crystal & space group & system & functional & remark & result & lab value \\
\hline
Bi2TaNb3Ge4Sb2 & I4mm & - & PBE+rVV10L & doubtful: it includes the strain energy of another functional's geometry & ΔH_mix relative to BiNb2Ge2Sb (P4mm) and BiTa2Ge2Sb (P4mm) -2.528 meV per atom & - \\
2H-tin disulfide & P-3m1, #164 & Sb-on-Sn substitution, 1-in-9 replacement & PBE+D3(BJ) & doubtful & net spin magnetisation per cell 0.480 Bohr magnetons; largest atomic spin magnetic moment 0.072 Bohr magnetons & - \\
ordered Hf0.5Zr0.5O2 & P2_1, #4 & (100)-oriented surface, t_film = 10.1 Å & HSE06@PBE & - & computed direct band gap 5.251 eV & - \\
BaSc2B2O7 & R32, #155 & - & MACE-MPA-0 (machine-learned potential) & - & V/N 18.1 A^3/atom & - \\
In4SbAs2P & P-42m, #111 & - & AM05 & doubtful: it includes the strain energy of another functional's geometry & ΔH_mix relative to In4As3P (P-43m) and In4Sb3P (P-43m) 13.34 meV per atom & - \\
InAlPSb & P3m1 & (11-20) surface, 6.5 Å film & r²SCAN & - & computed direct band gap 1.342 eV & - \\
Hf2S2SeTe & Pm, #6 & - & PBE+D3(BJ) & - & unit cell dimension a 6.135 Å; unit-cell parameter b 3.696 Å; c-axis lattice parameter 6.414 Å; ρ 7.168 g/cc; mean nearest-neighbor separation 2.614 Å; β (conventional cell) 90.19 ° & - \\
gallium selenide (GaSe) & C2/m, #12 & - & HSE06@PBE & - & computed direct band gap 2.129 eV & GaSe (hexagonal layered): smallest direct gap 2.2 eV \\
η2-AlCu & C2/m, #12 & - & GGA-PBE & - & V/N 14.1 A^3/atom & volume 14.03 Å³/atom (diffraction) \\
SnPtSe4 & P2/m, #10 & ultrathin sheet, 1L & PBE+D3(BJ) & - & IP 5.42 eV & - \\
Bi2Te3 & R-3m & sheet, 1 layer & HSE06@PBE & - & computed energy band gap 1.50 eV & Bi2Te3 (rhombohedral tetradymite, R-3m): band gap 0.14 eV (film, 10 layers, 300 K, ARPES) \\
cesium hexafluoroaluminate (Cs3AlF6) & Fm-3m, #225 & - & PBE0@PBE & - & computed widest band gap in the vicinity of the Fermi level 9.168 eV; computed energy gap between occupied and unoccupied states 9.168 eV & - \\
fluorite-type barium fluoride & - & (111)-oriented surface, t_film = 3.6 Å & LDA & - & computed energy band gap 5.74 eV & bulk BaF2 (Fm-3m): band gap 10.6 eV (probably a direct gap, at 298 K, by two-photon absorption) \\
zinc germanium nitride (ZnGeN2) & R3m, #160 & - & GGA-PBE & - & B0 145 GPa & - \\
InGa2AlSb4 & R3m, #160 & (11-20)-oriented surface, t_film = 6.6 Å & GGA-PBEsol & doubtful & electron work function 4.69 eV & - \\
ordered WSe0.25S1.75 & - & neutral missing S atom (site 2 of 3) in a sheet, relative to the pure elements, supercell of 36 atoms & PET-MAD-S 1.6+D3(BJ) (machine-learned potential) & - & defect formation energy 3.31 eV & - \\
Fe6AlInC2 & Fm-3m, #225 & - & r2SCAN+rVV10 & - & DOS near EF (about ±0.4 eV) 0.710 states/eV per atom; degree of spin polarisation around EF -52.10 %; largest atomic spin magnetic moment 2.059 Bohr magnetons & - \\
Sc3In3GaN7 & Cm, #8 & neutral missing In atom (site 1 of 3), relative to the pure elements, supercell of 42 atoms & GGA-PBEsol & - & defect formation energy 4.19 eV & - \\
MnFe3 & Cmmm, #65 & - & MEAM (force field) & - & B0 165 GPa & - \\
Be4HfTi3Si4 & P2/m, #10 & Y-on-Ti substitution (site 3 of 3), 1-in-6 replacement & PET-OMAD-S (machine-learned potential) & - & energy of substitution 0.40 eV & - \\
platinum(II) iodide (PtI2) & P-1, #2 & Au-on-Pt substitution, 1-in-12 replacement & PET-OMat-S+D3(BJ) (machine-learned potential) & - & energy of substitution 0.26 eV & - \\
manganese diboride (MnB2) & P6/mmm, #191 & - & WC & - & DOS near EF (about ±0.4 eV) 0.256 states/eV per atom; largest atomic spin magnetic moment 2.117 Bohr magnetons & ordered moment 2.6 μB (for Mn, by neutron diffraction) \\
Ga8Se5Te2S & - & sheet & r²SCAN & - & mean nearest-neighbor separation 2.454 Å; vertical height h between the lowest and highest atoms 5.346 Å; unit cell dimension a 3.836 Å; unit-cell parameter b 13.20 Å; average distance between S and its 3 nearest neighbours 2.370 Å; average distance between Te and its 3 nearest neighbours 2.641 Å & - \\
beta-gallium oxide & - & (110)-oriented surface, t_film = 12.0 Å & GGA-PBE & - & electron affinity 4.99 eV & Ga2O3 (C2/m): electron affinity 4 eV (approximate) \\